DFT results

Q: What does PBEsol give for a neutral As vacancy (next to 2 Ga and 2 In) in InGa2AlAs4 [P-4m2] (64-atom cell) (remark: doubtful: the moment doesn't fit the electron count, so bands are partly filled on this k-mesh)?
A: The calculated largest eigenvalue gap in the neighborhood of the Fermi level is 0.489 eV and the calculated gap between the highest occupied and lowest unoccupied levels is 0.000 eV.

Task: estimate the HSE06@PBE result for a neutral H vacancy in NaH6Al3Se2O14 [R-3m] (26-atom cell).
Answer: calculated largest eigenvalue gap in the neighborhood of the Fermi level 2.674 eV, calculated gap between the highest occupied and lowest unoccupied levels 2.623 eV, total spin magnetic moment of the cell 1 μ_B and largest on-site spin moment 0.432 μ_B

Task: estimate the HSE06@PBE result for Cs2PbO3 [Cmcm].
Answer: calculated largest eigenvalue gap in the neighborhood of the Fermi level 2.968 eV and calculated gap between the highest occupied and lowest unoccupied levels 2.968 eV

Task: estimate the HSE03 result for Rb2BrI [P4/mmm].
Answer: calculated largest eigenvalue gap in the neighborhood of the Fermi level 4.868 eV and calculated gap between the highest occupied and lowest unoccupied levels 4.868 eV

Task: estimate the PBE0@PBE result for Sb substituting for Ge (site 2 of 2) in GeSi2N4 [Pm] (1 in 4).
Answer: calculated largest eigenvalue gap in the neighborhood of the Fermi level 2.044 eV, calculated gap between the highest occupied and lowest unoccupied levels 1.939 eV, total spin magnetic moment of the cell 1 μ_B and largest on-site spin moment 0.165 μ_B

Task: estimate the r2SCAN+D3(BJ) result for orthorhombic Li₈BC₇ [Fmm2, no. 42] (small pair separation).
Answer: calculated largest eigenvalue gap in the neighborhood of the Fermi level 1.089 eV and calculated gap between the highest occupied and lowest unoccupied levels 1.089 eV

Task: estimate the PBEsol result for monoclinic ordered Ga₀.₅Al₀.₅As [Cm, no. 8].
Answer: calculated largest eigenvalue gap in the neighborhood of the Fermi level 0.844 eV and calculated gap between the highest occupied and lowest unoccupied levels 0.844 eV

Task: estimate the HSE06 result for trigonal Sn₃S₄Se₂ [P-3m1, no. 164].
Answer: calculated largest eigenvalue gap in the neighborhood of the Fermi level 1.180 eV and calculated gap between the highest occupied and lowest unoccupied levels 1.180 eV

Task: estimate the PBEsol result for the point defect N_O in rhombohedral BaTiO₃ [R3m, no. 160] (16.7% N substitution).
Answer: calculated largest eigenvalue gap in the neighborhood of the Fermi level 0.998 eV and calculated gap between the highest occupied and lowest unoccupied levels 0.000 eV
In experiments on undoped BaTiO3 (P4mm), the band gap is 3.1 eV (powder, diffuse reflectance).

Q: What does HSEsol give for the point defect V_Ta (q = 0) (site 2 of 2) in monoclinic LuScTa₂O₈ [C2, no. 5] (simulation box of 24 atoms)?
A: The calculated largest eigenvalue gap in the neighborhood of the Fermi level is 2.855 eV, the calculated gap between the highest occupied and lowest unoccupied levels is 0.281 eV, the total spin magnetic moment of the cell is 5 μ_B and the largest on-site spin moment is 1.148 μ_B.

Q: What does HSE03 give for trigonal ordered In₀.₂₅Ga₀.₇₅Te₀.₅Se₀.₅ [P3m1, no. 156] (remark: doubtful: the step to a band edge, which was taken from another method's bands, may not hold here)?
A: The calculated largest eigenvalue gap in the neighborhood of the Fermi level is 0.262 eV and the calculated gap between the highest occupied and lowest unoccupied levels is 0.262 eV.

Task: estimate the PBEsol result for the point defect Ta_Hf in tetragonal ordered Zr₀.₅Hf₀.₅O₂ [P-4m2, no. 115] (1 in every 4 substituted) (remark: doubtful: the moment doesn't fit the electron count, so bands are partly filled on this k-mesh).
Answer: calculated largest eigenvalue gap in the neighborhood of the Fermi level 3.735 eV and calculated gap between the highest occupied and lowest unoccupied levels 0.000 eV

Q: What does PBE give for Sr substituting for Sc in ScIn2GaO6 [R3] (1 in 4)?
A: The calculated largest eigenvalue gap in the neighborhood of the Fermi level is 1.976 eV and the calculated gap between the highest occupied and lowest unoccupied levels is 0.000 eV.

Task: estimate the HSE06@PBE result for a neutral O vacancy (site 5 of 6) in MgZn2O3 [P3m1] (36-atom cell).
Answer: calculated largest eigenvalue gap in the neighborhood of the Fermi level 2.515 eV and calculated gap between the highest occupied and lowest unoccupied levels 2.515 eV
Experiment gives MgZn2O3 (alloy, P63mc) a band gap of 3.99 eV (film, optical transmission).

Q: What does PBE0@PBE give for monoclinic ordered In₀.₄Ga₀.₄Al₀.₂P [Cm, no. 8]?
A: The calculated largest eigenvalue gap in the neighborhood of the Fermi level is 2.422 eV and the calculated gap between the highest occupied and lowest unoccupied levels is 2.422 eV.

Task: estimate the PBE0@PBE result for GaS [R-3m].
Answer: calculated largest eigenvalue gap in the neighborhood of the Fermi level 2.987 eV and calculated gap between the highest occupied and lowest unoccupied levels 2.987 eV
Experimentally, GaS (3-layer polytype, R-3m) has a band gap of 2.55 eV (film, room-temperature photoluminescence).

Q: What does BLYP give for rhombohedral ordered Mg₀.₅Zn₀.₅O [R-3m, no. 166]?
A: The calculated largest eigenvalue gap in the neighborhood of the Fermi level is 2.270 eV and the calculated gap between the highest occupied and lowest unoccupied levels is 2.270 eV.
When Mg0.5Zn0.5O (alloy, P63mc) is measured, the band gap is 4.5 eV (film).

Task: estimate the PBE result for orthorhombic NaGaH₄ [Cmcm, no. 63].
Answer: calculated largest eigenvalue gap in the neighborhood of the Fermi level 4.700 eV and calculated gap between the highest occupied and lowest unoccupied levels 4.700 eV

Q: What does r2SCAN+D3(BJ) give for cubic ordered Li₂Se₀.₂₅S₀.₇₅ [Pm-3m, no. 221]?
A: The calculated largest eigenvalue gap in the neighborhood of the Fermi level is 3.578 eV and the calculated gap between the highest occupied and lowest unoccupied levels is 3.578 eV.

Q: What does PBEsol0 give for the point defect Bi_S in rhombohedral ordered Li₂S₀.₅Se₀.₅ [R-3m, no. 166] (1 in every 4 substituted) (remark: doubtful: the moment doesn't fit the electron count, so bands are partly filled on this k-mesh)?
A: The calculated largest eigenvalue gap in the neighborhood of the Fermi level is 1.294 eV, the calculated gap between the highest occupied and lowest unoccupied levels is 0.000 eV, the total spin magnetic moment of the cell is 0.749 μ_B and the largest on-site spin moment is 0.283 μ_B.

Q: What does PBE give for the point defect V_O (q = 0) (site 3 of 4) in monoclinic ScInSi₂O₇ [C2, no. 5] (simulation box of 33 atoms)?
A: The calculated largest eigenvalue gap in the neighborhood of the Fermi level is 2.891 eV and the calculated gap between the highest occupied and lowest unoccupied levels is 2.891 eV.

Q: What does HSEsol give for rhombohedral ordered CuIn₀.₅Al₀.₅O₂ [R-3m, no. 166]?
A: The calculated largest eigenvalue gap in the neighborhood of the Fermi level is 1.997 eV and the calculated gap between the highest occupied and lowest unoccupied levels is 1.997 eV.

Q: What does r2SCAN give for the point defect As_P (q = 0) (site 3 of 3) in triclinic In₄Ga₂P₃As₃ [P1, no. 1] (simulation box of 24 atoms)?
A: The calculated largest eigenvalue gap in the neighborhood of the Fermi level is 0.463 eV and the calculated gap between the highest occupied and lowest unoccupied levels is 0.463 eV.

Task: estimate the PBE+D3(BJ) result for the point defect Sb_Zn (site 2 of 2) in trigonal ordered Cd₀.₂₅Hg₀.₂₅Zn₀.₅S [P3m1, no. 156] (1 in every 8 substituted).
Answer: calculated largest eigenvalue gap in the neighborhood of the Fermi level 0.536 eV and calculated gap between the highest occupied and lowest unoccupied levels 0.000 eV